Task: estimate the DFT-LDA result for shandite Ni3Pb2S2 (+1.5% biaxial strain in the (0001) plane).
Answer: cell volume per atom 16.8 A^3/atom
Measurements on unstrained Ni3Pb2S2 (R-3m) find a volume of 17.51 Å³/atom (diffraction).

Task: estimate the GGA-PBE result for YPbPS (space group P4/mmm).
Answer: incompressibility 70 GPa

Task: estimate the HSE result for SrCaPI (space group No. 25) (at 1.5 GPa).
Answer: calculated minimum direct band gap 1.924 eV

Task: estimate the Stillinger-Weber (force field) result for zinc-blende CdS (space group F-43m) (+3% uniaxial strain along [001]).
Answer: ΔE vs. the undeformed cell 6.083 meV atom⁻¹ and uniaxial stress (+ tensile, − compressive) 2.630 GPa

Q: What does GGA-PBE give for zinc blende ZnSe (-4.5% biaxial strain in the (001) plane)?
A: The ΔE vs. the undeformed cell is 24.71 meV atom⁻¹ and the mean in-plane normal stress in the tension-positive convention is -3.824 GPa.

Task: estimate the GFN1-xTB (tight binding) result for B2NAs (space group No. 6) (+4.5% shear strain between [001] and [010]).
Answer: average DOS within approximately ±0.4 eV of the Fermi level 0.181 states/eV per atom, ΔE vs. the undeformed cell 7.868 meV atom⁻¹ and shear stress σs 5.640 GPa

Q: What does MACE-MPA-0 (machine-learned potential) give for ordered Ta1.5Nb1.5Si2 (space group No. 38)?
A: The lowest Γ-point phonon frequency excluding acoustic modes (imaginary reported as negative) is 90.54 cm⁻¹.

Task: estimate the PET-OMat-S (machine-learned potential) result for Ti3W3SiGe2 (space group No. 189).
Answer: elastic stiffness c44 95.33 GPa

Task: estimate the GW (G0W0@PBE) result for BaSrHfTiO6 (space group No. 216) (-1.5% biaxial strain in the (001) plane).
Answer: calculated band gap 4.06 eV

Q: What does DFT-LDA give for intermetallic Mn2CoPtNi4 (space group No. 25)?
A: The calculated band gap is 0.00 eV.

Task: estimate the HSE06@PBE result for moschelite (mercurous iodide).
Answer: calculated minimum direct band gap 2.590 eV

Task: estimate the revPBE result for KAgCl2 (space group Cm).
Answer: calculated minimum direct band gap 2.260 eV

Task: estimate the GGA-PBE result for bismuth titanate (Bi4Ti3O12) (space group No. 12) (at 12 GPa).
Answer: harmonic mean of the directional hole effective masses 1.592 m_0

Task: estimate the SevenNet-l3i5+D3(BJ) (machine-learned potential) result for scandia (Sc2O3) (space group No. 160).
Answer: lowest Γ-point phonon frequency excluding acoustic modes (imaginary reported as negative) 126.4 cm⁻¹

Q: What does GGA-PBE give for copper cobalt tin selenide (Cu2CoSnSe4) (space group No. 121)?
A: The magnetic moment is 0.32 μB/atom.

Task: estimate the MACE-MPA-0 (machine-learned potential) result for the strontium calcium lead oxide SrCaPb2O6 (space group No. 121).
Answer: cell volume per atom 14.9 A^3/atom

Q: What does MACE-MPA-0 (machine-learned potential) give for the tungsten hafnium oxide WHf3O8 (space group No. 12)?
A: The incompressibility is 206 GPa.

Task: estimate the SevenNet-l3i5 (machine-learned potential) result for HfZrNbN3 (space group I4mm).
Answer: E_f -1.51 eV/atom

Task: estimate the GGA-PBEsol result for Au6HgSn (space group R-3m).
Answer: cell volume per atom 18.2 A^3/atom

Task: estimate the GGA-PBE result for TaNb3P4 (space group Pmm2) (remark: doubtful).
Answer: average DOS within approximately ±0.2 eV of the Fermi level 0.114 states/eV per atom

Task: estimate the SevenNet-0 (machine-learned potential) result for MgCd2Zn5Se8 (space group P3m1) (remark: without LO-TO splitting).
Answer: highest-frequency Γ mode without LO–TO splitting 277 cm⁻¹

Q: What does GGA-PBEsol give for NbWGe2Si2 (space group No. 8) (-2% biaxial strain in the (001) plane)?
A: The lattice constant a is 8.612 Å, the b is 3.216 Å, the lattice constant c is 6.643 Å, the mass density is 9.276 g/cm^3, the average distance from each atom to its closest neighbor is 2.633 Å and the minimum first-shell distance around Nb is 2.654 Å.

Task: estimate the HSE06@PBE result for CdZnSe2 (space group P-4m2).
Answer: calculated band gap 1.54 eV
Measurements on CdZnSe2 (alloy, F-43m) find a band gap of 2.1 eV (experimental value quoted from Adachi's 2009 compilation).

Task: estimate the WC result for rock salt beryllium telluride (remark: doubtful: it includes the strain energy of another functional's geometry).
Answer: energy difference ΔE with respect to the wurtzite phase 448.9 meV atom⁻¹